First-principles data

PBEsol predicts that tetragonal Cd₂HgTe₄Zn in P4̄m2 has a lowest optical phonon at the zone centre (negative if imaginary) of 21.94 cm⁻¹ and a lattice thermal conductivity across the c axis at 300 K of 2.191 W/(m K).

LDA predicts that orthorhombic AlCoNiTi in Pmmm has a density of states within about 0.2 eV of the Fermi level of 0.806 states/eV per atom and a mean Fermi velocity of 3.267 10⁵ m/s.

HSE06+D3(BJ) gives monoclinic Bi₄CaO₈Sr in Cm (-1.2% biaxial strain in the (100) plane) a computed smallest direct gap of 3.928 eV.

r2SCAN gives tetragonal Ga₂O₄ScSe₂Y in I4mm a mean electron effective mass of 0.26 electron masses.

HSE06 gives cubic Ca₆Se₈Zr in Fm3̄m (at 4 GPa) a computed smallest direct gap of 2.373 eV.

r2SCAN predicts that InGa3P3Sb in P3m1 (-1.6% biaxial strain in the (11-20) plane) has a lowest optical phonon at the zone centre (negative if imaginary) of 42.94 cm⁻¹.

HSE03 gives trigonal COTa₂ in P3m1 (on the lattice of Ta2CN) a density of states within about 0.2 eV of the Fermi level of 0.122 states/eV per atom.

HSE06 predicts that rhombohedral CuIrSrZn in R3m has a formation energy of -0.2 eV per atom.

r2SCAN predicts that triclinic C₂O₄RbS₂Sc in P1̄ has a formation energy of -1.7 eV per atom.

r2SCAN gives NiAs-type MgSe an elastic constant C33 of 151.6 GPa, an elastic constant C44 of 30.17 GPa, a Poisson's ratio (Hill average) of 0.263, a longitudinal speed of sound in a polycrystal of 5.290 km/s, a transverse speed of sound in a polycrystal of 3.001 km/s and an elastic Debye temperature of 363.3 K.

HSE06 predicts that tetragonal Au₂Ge₂Y in I4/mmm has a bulk modulus of 105 GPa.

PBEsol+DMFT predicts that monoclinic CrGaO₈V₂ in C2/m has a largest lasting moment of a d shell in the paramagnet of 2.904 μB and a largest instantaneous moment of a d shell of 3.058 μB.

TASK gives orthorhombic O₅PbTi₂ in Pmmn a computed band gap of 3.2 eV.

HSE12+SOC gives CsCl-type AuMg a computed band gap of 0.0 eV.

PBEsol predicts that orthorhombic Ag₂CaSr in Amm2 has a density of states within about 0.2 eV of the Fermi level of 0.586 states/eV per atom, a mean Fermi velocity of 5.372 10⁵ m/s, a shear modulus (Hill average) of 15.56 GPa, a Young's modulus (Hill average) of 40.69 GPa, a Drude plasma energy (mean over directions) of 4.509 eV and a resistivity times mean free path, ρλ (mean over directions) of 15.37 10⁻¹⁶ Ω m².

r2SCAN predicts that orthorhombic O₃Sr in Aea2 (at 10 GPa) has a static dielectric constant of 9.

r2SCAN gives hexagonal AgB₆Nb₂ in P6/mmm a volume of 10 Å³ per atom.

PBEsol predicts that rhombohedral Al₃In₂P₄Sb in R3m has a bulk modulus of 70 GPa.

r2SCAN predicts that rhombohedral C₆Sr in R3̄m has a density of 3.317 g/cm³, a mean distance to the nearest neighbour of 1.642 Å, a lattice constant a of 4.318 Å, a lattice constant c of 14.86 Å and a mean distance from the Sr site to its 12 nearest neighbours of 2.864 Å.

PBEsol predicts that orthorhombic Al₃Ba₂Ge₄Ni in C222 (remark: doubtful: the cell and its end members may not have kept one structure) has an energy of mixing from BaAl2Ge2 and BaNi2Ge2 in the I4/mmm structure of 22.14 meV/atom.

SevenNet-0 (machine-learned potential) predicts that tetragonal InSn in P4/mmm (remark: without LO-TO splitting) has a highest zone-center phonon frequency of 48 cm⁻¹.

r2SCAN predicts that BaZnOS in P3m1 (remark: without LO-TO splitting) has a highest zone-center phonon frequency of 542 cm⁻¹.

PET-MAD-S 1.6 (machine-learned potential) gives orthorhombic GaHfV in Imma a shear modulus (Hill average) of 62.14 GPa, a Young's modulus (Hill average) of 158.6 GPa, a Poisson's ratio (Hill average) of 0.277, a longitudinal speed of sound in a polycrystal of 4.487 km/s, a transverse speed of sound in a polycrystal of 2.494 km/s and an elastic Debye temperature of 324.3 K.

PBEsol gives alpha-B in R-3m (-1.2% biaxial strain in the (0001) plane) (remark: without LO-TO splitting) a highest zone-center phonon frequency of 1195 cm⁻¹.

r2SCAN predicts that tetragonal CsNaS₂Zn in I4̄m2 has a mean electron effective mass of 0.28 electron masses.

HSE06 predicts that rhombohedral AsIn₅N₂Sb₂ in R3m has a formation energy of 0.2 eV per atom.

rVV10 gives AlB2-type ScB2 in P6/mmm (-1.5% uniaxial strain along [0001]) a volume of 10 Å³ per atom. In experiments on unstrained ScB2 (P6/mmm), the volume is 10.08 Å³/atom (diffraction).

r²SCAN+D3(BJ) predicts that orthorhombic RuW₂ in Cmmm has a volume of 15 Å³ per atom.

DD-RSH-CAM predicts that Pt2Si2S3O3 in Cm has a computed band gap of 3.3 eV.

WC gives orthorhombic Al₃As₂GaP₂ in Amm2 (at 6 GPa) a computed band gap of 1.0 eV.

HSE06 gives trigonal Al₂AsGaN₂ in P3m1 a formation energy of -0.6 eV per atom.

HSE06 gives RhCd in P213 a formation energy of 0.0 eV per atom.